crystal & space group & case & experiment & functional & remark & result \\
\hline
Zr3Al2 & P4/mbm & under 10 GPa pressure & Zr3Al2 (P42/mnm) at ambient pressure: band gap = 0 eV (metallic, no gap) & GGA-PBEsol & - & calculated electronic band gap 0.00 eV \\
NiPd2Co & I4/mmm & - & - & GGA-PBEsol & - & elastic stiffness c33 281.3 GPa; elastic stiffness c44 131.4 GPa; Poisson's ratio (Hill) 0.305; longitudinal acoustic velocity (polycrystalline average) 5.585 km/s; polycrystalline transverse sound velocity 2.957 km/s; Debye temperature from elastic constants 422.3 K \\
Ni2SnSb & P-6m2 & (11-20)-plane biaxial strain: +0.75% & - & GGA-PBEsol & - & density of states N(E) averaged over approximately EF ± 0.2 eV 0.497 states/eV per atom; mean Fermi velocity ⟨vF⟩ 6.481 10⁵ m/s; energy difference ΔE with respect to the unstrained lattice 1.104 meV/atom; mean in-plane stress σ∥ (positive = tensile) 1.357 GPa \\
IrNi3Cu3 & I4mm & - & - & GGA-PBEsol & doubtful & formation enthalpy 0.10 eV/atom \\
CuNbSe3 & C2/m & - & - & r²SCAN & - & density 5.566 g/cc; ⟨dNN⟩ 2.352 Å; a 12.46 Å; lattice constant b 11.07 Å; c-axis lattice parameter 6.914 Å; β (conventional cell) 100.1 deg \\
Ni3Te4 & C2/m & - & - & r²SCAN & - & density 8.006 g/cc; ⟨dNN⟩ 2.607 Å; a 12.64 Å; lattice constant b 3.956 Å; c-axis lattice parameter 6.713 Å; β (conventional cell) 122.0 deg \\
BaCu4Se3 & Cmcm & - & - & r²SCAN & - & formation enthalpy -0.72 eV/atom \\
Pt3PdCo4 & P4mm & non-spin-polarized & - & r²SCAN & - & density of states N(E) averaged over approximately EF ± 0.2 eV 2.221 states/eV per atom \\
Zn6IrPt & P4/mmm & - & - & SevenNet-l3i5 (machine-learned potential) & - & atomic volume 14.4 Å3/atom \\
FeGaZn & Pmmm & - & - & GGA-PBEsol & - & formation enthalpy -0.10 eV/atom \\
InAl3P3Sb & Pmm2 & +2% uniaxial strain along [001] & - & rev-vdW-DF2 & - & atomic volume 24.4 Å3/atom \\
Ca4Ni4Al & C2/m & (010)-plane biaxial strain: -0.75% & - & HISS & - & atomic volume 20.4 Å3/atom \\
K2NaLaF6 & I4/m & - & - & GGA-PBEsol & - & atomic volume 17.7 Å3/atom \\
Ni7Ge & Pmm2 & - & - & MACE-MPA-0 (machine-learned potential) & - & atomic volume 11.1 Å3/atom \\
CaFeSi2O6 hedenbergite & - & AFM, alternating (001) planes & CaFeSi2O6 (hedenbergite, C2/c): density = 3.56 g/cm³ (from specific gravity) & r²SCAN & - & density 3.656 g/cc; ⟨dNN⟩ 1.735 Å \\
RhAu8 & I4/mmm & -1.5% [001] uniaxial strain & - & r²SCAN & - & density of states N(E) averaged over approximately EF ± 0.2 eV 0.504 states/eV per atom; energy difference ΔE with respect to the unstrained lattice 0.351 meV/atom; applied uniaxial stress (σ > 0 for tension) -0.313 GPa \\
CoAgCu2 & Pmm2 & - & - & HSE & - & calculated electronic band gap 0.00 eV \\
PbWO4 & I4_1/a & using the CaWO4 cell parameters & unstrained PbWO4 (scheelite, I41/a): band gap = 3.9 eV & GGA-PBEsol & - & calculated electronic band gap 2.20 eV \\
Mg2SnSiN4 & I-4 & -2% [001] uniaxial strain & - & HSE06@PBE & - & calculated electronic band gap 3.38 eV \\
BaAl2S4 & I422 & - & - & r²SCAN & doubtful & harmonic average of the effective mass of holes over crystal directions 1.800 mₑ \\
Sc3CP & Cmcm & - & - & r²SCAN & - & formation enthalpy -1.08 eV/atom \\
CaIrO3-type Al2O3 & Cmcm & under 6 GPa pressure & Al2O3 (R-3c) at ambient pressure: band gap = 8.8 eV & GLLB-SC & - & calculated min. direct gap 8.246 eV \\
SbGaNAs & Pmm2 & - & - & SCAN+rVV10 & doubtful: it includes the strain energy of another functional's geometry & formation enthalpy 0.24 eV/atom \\
MgPd3 & Pmmn & under 3 GPa pressure & - & r²SCAN & - & density of states N(E) averaged over approximately EF ± 0.2 eV 0.661 states/eV per atom \\
Fe4RhPd3 & P4/mmm & - & - & r²SCAN & - & density 9.777 g/cc; ⟨dNN⟩ 2.640 Å; a 2.763 Å; c-axis lattice parameter 14.36 Å; average nearest-neighbor distance at the 12-coordinate Rh site 2.647 Å \\
TaCo2 & Fd-3m & under 12 GPa pressure & - & rev-vdW-DF2 & - & density of states N(E) averaged over approximately EF ± 0.2 eV 1.465 states/eV per atom; largest on-site spin moment 0.004 μB \\
Sr3NbFe2Se9 & P-3m1 & - & - & GGA-PBEsol & - & atomic volume 23.4 Å3/atom \\
Sb2STe2 & C2/m & - & - & rev-vdW-DF2 & - & calculated electronic band gap 0.00 eV \\
GeSb2S2Te2 & Imm2 & - & - & r²SCAN & - & a 5.638 Å; lattice constant b 6.023 Å; c-axis lattice parameter 11.85 Å; density 5.244 g/cc; ⟨dNN⟩ 2.583 Å \\
La4AsSe2S & Fmmm & - & - & r²SCAN & - & density of states N(E) averaged over approximately EF ± 0.4 eV 0.507 states/eV per atom \\
BaSrAl2F10 & C2 & using the BaSrGa2F10 cell parameters & - & HSE & - & calculated min. direct gap 8.700 eV \\
Ni6CuGe & P-6m2 & +3% [1-100] uniaxial strain & - & MACE-MPA-0 (machine-learned potential) & - & energy difference ΔE with respect to the unstrained lattice 5.488 meV/atom; applied uniaxial stress (σ > 0 for tension) 5.235 GPa \\